rock salt AgCl by r2SCAN0 -> atomic volume 21.5 Å^3/atom; vs lab value: volume = 21.33 Å³/atom (diffraction)
dioptase (CuSiO3·H2O) by AM05 -> atomic volume 10.0 Å^3/atom; vs lab value: volume = 9.34 Å³/atom (diffraction)